Crystal; Symmetry; System; Theory; Remark; V/N [Å³ per atom]; expt.
Bi2 Ga1 Ti3 Zr3; P-62m; -; DFT (PBEsol); -; 20.2; -
CaAuAs; P-6m2; -; DFT (PBEsol); -; 22.2; -
ordered TaW4.5Mo0.5; P-3m1; ε_biax = -0.8% in the (11-20) plane; PET-OMAD-S (machine-learned potential); -; 15.8; -
dicobalt boride (Co2B); Fddd; spin polarization neglected; DFT (PBEsol); -; 8.3; Co2B (I4/mcm): volume 8.85 Å³/atom (diffraction)
O1 Zr3; R-3c; under uniaxial strain of +0.75% in the [11-20] direction; PET-OMat-S (machine-learned potential); -; 18.1; unstrained O1 Zr3 (R-3c): volume 17.83 Å³/atom (diffraction)
Ge1 Ni4 Si3 Zr3; Imm2; ε_biax = -2% in the (001) plane; DFT (r2SCAN); -; 14.0; -
Cu4AgAl5; P4/mmm; -1.2% uniaxial strain along [110]; HSEsol; -; 13.6; -
C14H14N4O6; P-1; 3 GPa; r2SCAN+rVV10; -; 7.7; C14H14N4O6 (P-1) at ambient pressure: volume 9.09 Å³/atom (100 K, diffraction)
CuCo4; I4/m; -; PET-OMat-S (machine-learned potential); -; 11.0; -
D023 MnPd3; I4/mmm; -1.5% biaxial strain in the (001) plane; DFT (r2SCAN); -; 14.8; unstrained MnPd3 (I4/mmm): volume 14.83 Å³/atom (diffraction)
Co2Ni2Cu3; Imm2; at 16 GPa; EAM (force field); -; 10.4; -
Ge1 Pd1 Ti1; P-6m2; -; PET-OMat-S (machine-learned potential); -; 15.6; Ge1 Pd1 Ti1 (P-62m): volume 15.52 Å³/atom (293 K, diffraction)
Be4 Se5 Te1 Zn2; P3m1; -; PET-OMat-S (machine-learned potential); -; 20.3; -
Mn4 Mo1 Ti1; F-43m; -; DFT (r2SCAN); -; 12.2; -
Ca1 Cd1 O6 Te1 Zn1; R3; -; DFT (PBEsol); -; 12.5; -
Be1 Cd3 S2 Se2; R3m; -; DFT (r2SCAN); -; 24.3; -
C1 Hf3 N2 Zr1; R3m; under uniaxial strain of +3% in the [11-20] direction; PET-OMAD-S (machine-learned potential); -; 13.7; -
Li3 Ni4 Sc8 Zn1; I4/mmm; -; DFT (r2SCAN); -; 18.0; -
C24H15F6O8SbS8; P-1; -; HSE06+D3; -; 12.0; -
Co1 Ir2 Ru1; Pmmm; ferromagnetic alignment; MS0; doubtful; 13.1; -
Ir1 Ni8; I4/mmm; -; hybrid DFT (HSE06); -; 11.7; -
C16H10ZnN4O2; P-1; 4 GPa; r2SCAN+D3(BJ); -; 8.4; -
CaMg5InGa; C2/c; -; DFT (PBEsol); doubtful: the k-mesh, or the interpolation on it, may be too coarse; 23.3; -
Co3PtNi2; P2/m; +2.25% uniaxial strain along [010]; PET-OMat-S (machine-learned potential); -; 11.9; -